formula & space group & system & theory & remark & result & expt. \\
\hline
AlIrMo & - & (001) surface slab, t_film ≈ 11 Å, surface ∥ parent {10-10}_hex, Ru replacing the outermost Al & HSE06 & - & magnetic moment 0.37 μB/atom & - \\
Rb2SiS3 & C2/m & Sr(Rb) (5-fold site), substituted fraction x = 1/12 & HSE06 & doubtful: it includes the strain energy of another functional's geometry & substitution energy 0.74 eV & - \\
ordered Ba0.5Sr0.25Ca0.25 & P4mm & Mg(Ba) (next to 8 Ba, 4 Ca and 2 Sr), substituted fraction x = 1/16 & BLYP & - & density of states within about 0.4 eV of the Fermi level 1.228 states/eV per atom & - \\
Tl2TeCl2Br4 & C2/m & - & HSE06 & - & electron effective mass 0.58 m_e & - \\
HfZr3Nb & - & (010) film, about 14 Å thick (on the ordered crystal's own axes), with Sc for the outermost Zr & HSE06 & - & work function 3.73 eV & - \\
Y3Se2 & R-3m & V(Y) (q = 0) (3-fold site), 35-atom host supercell & PBEsol & - & density of states within about 0.4 eV of the Fermi level 0.766 states/eV per atom & - \\
La2CrGa6 & Fm-3m & - & HSE06 & not the ground state & spin polarisation near the Fermi level -14.32 %; largest spin moment on one atom 3.628 μB & - \\
Hf3ZrRh2 & P4mm & W substituting for Zr, 1 in 4 & r²SCAN & - & substitution energy 1.15 eV & - \\
Sr3VN3 & Cmcm & neutral N vacancy (site 1 of 2), 28-atom cell & PBEsol & doubtful: differences from other cells or methods may come from unequal k-meshes, smearings or other settings & largest spin moment on one atom 0.573 μB & - \\
NiCo7SiGe3 & Pm & Ga(Co) (site 5 of 7), substituted fraction x = 1/14 & PBEsol & - & density of states within about 0.4 eV of the Fermi level 0.928 states/eV per atom; spin polarisation near the Fermi level -7.69 %; net spin moment of the cell 2.115 μB; largest spin moment on one atom 0.417 μB & - \\
IrSr4O6 & R-3c & Pb(Ir), substituted fraction x = 1/4 & PET-OMat-S (machine-learned potential) & - & substitution energy 0.07 eV & - \\
(100) IrTbSi3 surface & I4mm & d_slab = 8.3 Å & PBEsol & - & mean distance to the nearest neighbour 2.462 Å; distance between the film's outermost nuclei 6.391 Å; shortest distance between two atoms 2.280 Å & - \\
Mg3MoN4 & C2/m & neutral N vacancy (site 2 of 3), 48-atom cell, from the pure elements & HSE06 & doubtful: it includes the strain energy of another functional's geometry & formation energy 2.91 eV & - \\
Hf5YN6 & C2/m & N(i) (q = 0), 36-atom host supercell & rMS-RPBEl & - & density of states within about 0.4 eV of the Fermi level 0.228 states/eV per atom & - \\
scheelite-type VYO4 & - & Ag(Y), substituted fraction x = 1/4 & optB88-vdW & - & calculated widest gap near the Fermi level 2.175 eV; calculated gap between filled and empty levels 0.253 eV & undoped VYO4 (zircon, I41/amd): band gap = 3.8 eV (single crystal, optical absorption and reflectance) \\
Mg4Ca14SN11 & P1 & - & optB86b-vdW & - & largest spin moment on one atom 0.107 μB & - \\